Simulation summary

formula, space group, case, theory, remark, result, lab value
Ba4LaO5(100) surface, I4, film thickness 4.3 Å, HSEsol, -, computed E_gap 0.00 eV, -
GdV6Sn6, P6/mmm, "Pb substituting for Sn (6-fold site), 1 in 18", PBEsol, -, DOS within ~0.4 eV of E_F 0.659 states/eV per atom; spin polarisation in the vicinity of the Fermi level -6.04 %; net spin magnetisation per cell 20.8 Bohr magnetons; maximum local spin moment 7.043 Bohr magnetons, -
SrMgCu2Zn2(11-20) surface, P-3m1, film thickness 4.3 Å, TM, -, computed E_gap 0.00 eV, -
Ba2Pt4NiGe3, P-4m2, "neutral V_{Ge} (5-fold site), 30 atoms per supercell", r2SCAN, -, DOS within ~0.4 eV of E_F 0.703 states/eV per atom, -
YFePdSi2, I-4m2, "(100) surface, 11.8 Å film", PBEsol, -, work function 4.22 eV, -
In5Al2Sb7, P1, -, r2SCAN+rVV10+SOC, -, computed largest eigenvalue gap in the neighborhood of the Fermi level 0.365 eV; computed highest occupied to lowest unoccupied eigenvalue gap 0.365 eV, -
Rb2ZrCl4Br2(010) surface, C2/m, film thickness 14.5 Å, r2SCAN, -, computed E_gap 3.61 eV, "bulk Rb2ZrCl4Br2 (alloy, Fm-3m): optical gap = 3.78 eV (optical band gap)"
Ba2AuP, I4/mmm, -, PET-OMat-S+D3(BJ) (machine-learned potential), -, average volume per atom 30.0 Å3/atom, -
Hf3Ti2Se9Te, P3m1, "neutral H_{i}, 45-atom supercell, elemental reference states", r2SCAN, doubtful: it includes the strain energy of another functional's geometry, E_f 0.91 eV, -
AgInBi(100) surface, Immm, film thickness 8.3 Å, r2SCAN, doubtful, DOS within ~0.2 eV of E_F 0.398 states/eV per atom, -
Ba2RhPdGa, P4/nmm, -, PBEsol, -, DOS within ~0.4 eV of E_F 0.457 states/eV per atom, -
MoTlOI4, C2, "sheet, 1 layer", TASK, not the ground state, net magnetic moment μ 0.14 Bohr magnetons per atom, -
Ge2SnCl8, C2/m, -, rev-vdW-DF2, -, ΔE_f -0.98 eV atom⁻¹, -
InGaAl2N4, P3m1, "neutral Al_{Ga} (site 1 of 2), 48 atoms per supercell", r2SCAN, -, mean radial shift ⟨Δr⟩ of the defect's first neighbours (negative if inward) -0.051 Å; maximum change in position of a host atom 0.054 Å, -
CrPS3Te, -, "Mn substituting for Cr in a sheet, 1 in 6", LDA, -, work function 5.28 eV, -
Ag2InGaTe4, I-42m, -, PET-OMat-S (machine-learned potential), -, ΔE_f -0.28 eV atom⁻¹, -
Ag3PSe4, I-42m, "Au_{Ag} (site 1 of 2), substitution level 1/12", r2SCAN, -, computed largest eigenvalue gap in the neighborhood of the Fermi level 0.330 eV; computed highest occupied to lowest unoccupied eigenvalue gap 0.330 eV, -
Ta2Sn(110) surface, I4/mmm, film thickness 10.0 Å, r2SCAN, -, mean nearest-neighbour (NN) spacing 2.799 Å; slab thickness between the outermost nuclei 8.222 Å; min. internuclear distance 2.738 Å, -
ScGeTaO6, P42nm, "Pb_{Sc}, substitution level 1/4", r2SCAN, doubtful, net spin magnetisation per cell 0.500 Bohr magnetons; maximum local spin moment 0.103 Bohr magnetons, -
ZrTiTe3, P21/m, -, HSE06, -, computed E_gap 0.00 eV, -
Ti2GeO6, C222, -, LDA, -, ΔE_f -2.72 eV atom⁻¹, -
RaCd2Sb2, P-3m1, "(11-20) surface, 12.0 Å film", r2SCAN+SOC, doubtful: it includes the strain energy of another functional's geometry, surface energy per unit area 0.44 J m⁻², -
Ti2Al, P-62m, "(10-10) surface, 17.3 Å film", SG4, -, work function 3.37 eV, -
zinc sulphide, P3m1, "Sn_{S} (site 8 of 8), substitution level 1/24", LDA, -, net spin magnetisation per cell 0.000 Bohr magnetons; maximum local spin moment 0.000 Bohr magnetons, -